Compound  Symmetry  Case  Theory  Remark  Result  measured
rhombohedral NaNO3  R-3c, #167  on the lattice of AgNO3  HSE06+BSE  -  binding energy E_bind of the lowest momentum-direct exciton 5.193 eV; energy of the lowest optically active exciton 3.998 eV  -
orthorhombic Na2AgBr3  Immm, #71  -  rMGGAC  doubtful  hole effective mass (harmonic mean over directions) 1.391 m₀  -
rhombohedral KRhS2  R-3m, #166  -  DFT (PBEsol)  doubtful: the cell is unstable against strain in DFT  C11 102.5 GPa; C12 34.94 GPa; C13 35.28 GPa; C33 123.3 GPa; C44 -25.50 GPa  -
tetragonal Mg2ZnN2  I4/mmm, #139  +2% uniaxial strain along [100], other dimensions held  DFT (r2SCAN)  -  average nearest-neighbor distance 1.959 Å; smallest first-neighbour distance of zinc 1.835 Å; distance from Zn to its farthest first-shell neighbor 1.835 Å  -
monoclinic ordered Cs0.5Rb0.5LiMgO2  Cm, #8  -  PBEsol+D3  -  effective mass of electrons 0.38 m₀  -
orthorhombic CaAu2Si2  Fmmm, #69  -  TM  -  calculated band gap 0.00 eV  -
hexagonal SrTe  P6_3/mmc, #194  +2.4% uniaxial strain along [11-20], other dimensions held  evGW0@r2SCAN  -  calculated Eg^dir 3.674 eV  unstrained SrTe (Fm-3m): smallest direct gap 3.6 eV (optical spectroscopy)
NiPtAu2  P2/m  -  DFT (PBEsol)  -  calculated band gap 0.00 eV  -
Zn2TeSe  Cm  +0.8% biaxial strain in the (001) plane  DD-RSH-CAM+SOC  -  calculated Eg^dir 2.329 eV  unstrained ZnSe0.5Te0.5 (alloy, F-43m): band gap 2.3 eV
orthorhombic Cs2HgBr  Cmcm, #63  -  DFT (r2SCAN)  doubtful  N(E) within ~0.2 eV of EF 0.430 states/eV per atom  -
orthorhombic GeS  -  +1.5% shear strain between [010] and [100]  DD-RSH-CAM  -  calculated band gap 1.70 eV  unstrained GeS (orthorhombic layered, Pnma): band gap 1.69 eV (80 K, optical absorption)
triclinic Zn6S2Te3Se  P1, #1  -  SevenNet-l3i5+D3(BJ) (machine-learned potential)  -  E_form -0.57 eV per atom  -
Y3RhZn2  P4/mmm  -  MACE-MPA-0 (machine-learned potential)  -  G_VRH 32.47 GPa; Hill-averaged Young's modulus 84.21 GPa; C11 112.0 GPa; C12 55.50 GPa; C13 49.88 GPa; C33 91.13 GPa  -
TeO3  R-3c  -4.5% biaxial strain in the (11-20) plane, other dimensions held  DFT (PBEsol)  -  ΔE vs. the undeformed cell 51.07 meV/atom; average in-plane stress (σxx + σyy)/2 (tensile > 0) -17.18 GPa  -
cubic LiTiRhPb  F-43m, #216  -  rev-vdW-DF2  -  calculated Eg^dir 1.337 eV  -
trigonal Ta4TiCN4  P3m1, #156  -  PBEsol+SOC  -  net magnetization 0.06 μ_B/atom  -
Ge2STeSe2  Cm  -  BEEF-vdW  doubtful: it relaxed to a cell whose proportions differ from the given one's by over 8%  hole effective mass (harmonic mean over directions) 2.904 m₀  -
Y3AlN4  R3m  -  hybrid DFT (HSE06)  -  calculated Eg^dir 3.207 eV  -
CsTlIn2Br4  P2/m  on the lattice of CsTlIn2I4  DFT (PBEsol)  -  lowest zone-center optical phonon frequency (negative if imaginary) -52.22 cm-1; ⟨ε∞⟩ 4.039; isotropically averaged refractive index n(λ → ∞) 2.010  -
orthorhombic Ca2InNi2  Immm, #71  -  DFT-LDA  -  lowest zone-center optical phonon frequency (negative if imaginary) 102.7 cm-1  -
SrB2Te4  Cccm  -  PET-OMAD-S+D3(BJ) (machine-learned potential)  -  volume per atom 25.6 Å3/atom  -
tetragonal PbTiSe3  P4mm, #99  -  DFT (r2SCAN)  -  volume per atom 28.5 Å3/atom  -
hexagonal LaAu2Zn3  P6/mmm, #191  -  DFT (r2SCAN)  -  calculated density 10.52 g/cm^3; average nearest-neighbor distance 2.792 Å; unit cell dimension a 5.486 Å; cell parameter along the c axis 4.415 Å; average nearest-neighbor distance at the 6-coordinate Au site 2.717 Å  -
trigonal Ti2CN4  P-3m1, #164  -  DFT-LDA  -  hole effective mass (harmonic mean over directions) 0.811 m₀; G_VRH 24.70 GPa; Hill-averaged Young's modulus 71.16 GPa; C11 240.1 GPa; C12 175.4 GPa  -
tetragonal Ba2Sr2Bi2O  I4/mmm, #139  -  DFT-LDA  doubtful: it includes the strain energy of another functional's geometry  mixing energy relative to Ba4Bi2O and Sr4Bi2O in the I4/mmm structure 84.45 meV/atom  -
Zr6HfAl  P-6m2  -  DFT (PBEsol)  without LO-TO splitting  highest Γ-point phonon frequency 240 cm-1  -
CsKH2Cl4  I422  -  DFT (r2SCAN)  doubtful  hole effective mass (harmonic mean over directions) 1.461 m₀  -
trigonal TaV2SiC4  P3m1, #156  at 4.5 GPa  PBEsol+DMFT  -  largest long-lived d-shell local moment in the paramagnetic state 0.128 Bohr magnetons; largest unscreened (instantaneous) d-shell local moment 1.677 Bohr magnetons; quasiparticle mass enhancement 1.107  -
PtNi3Si2  P4mm  -  MACE-MPA-0 (machine-learned potential)  -  E_form -0.54 eV per atom  -
trigonal Ba3Se2Te  P-3m1, #164  -  DFT (PBEsol)  -  isotropically averaged refractive index n(λ → ∞) 2.413  -
monoclinic ordered CsK1.5Na0.5H2F  C2, #5  +1.5% biaxial strain in the (001) plane  r2SCAN+SOC  -  calculated Eg^dir 3.633 eV  -
α-WSnO4  -  +2.25% biaxial strain in the (100) plane, other dimensions held  DD-RSH-CAM  doubtful: the cell may not be fully relaxed  calculated Eg^dir 3.063 eV  unstrained WSnO4 (β, P213): optical gap 2.91 eV (powder, microcubes)